1. diamond cubic Si in Fd-3m, on the r2SCAN structure: r2SCAN0 computed band gap E$_{g}$ 1.86 eV [experiment: band gap 1.14 eV (undoped)]
2. AlB2-type CrB$_{2}$: PBE+D3 orientation-averaged shear modulus G 206 GPa, Young's modulus (isotropic average) 495 GPa, aggregate Poisson's ratio 0.202, C$_{11}$ 644 GPa, C$_{12}$ 149 GPa, C$_{13}$ 118 GPa [experiment: shear modulus 175 GPa (single crystal, 300 K, rectangular parallelepiped resonance), Young's modulus 540 GPa, Poisson's ratio 0.207 (300 K, Hill average of measured elastic constants), C11 583.7 GPa (single crystal, 300 K, rectangular parallelepiped resonance), C12 117.3 GPa (single crystal, 300 K, rectangular parallelepiped resonance), C13 119.7 GPa (single crystal, 300 K, rectangular parallelepiped resonance)]
3. TiFe in Pm-3m: MS2 formation energy from the elements -0.49 eV per atom [experiment: formation enthalpy -45 kJ/mol (298 K, solution calorimetry in liquid Al)]
4. full-Heusler Co$_{2}$MnSi: HSEsol μ$_{spin}$(Co) 1.09 μ_B, μ$_{spin}$(Mn) 3.33 μ_B [experiment: ordered moment 0.75 μB (Heusler, for Co), ordered moment 3.6 μB (L21, for Mn)]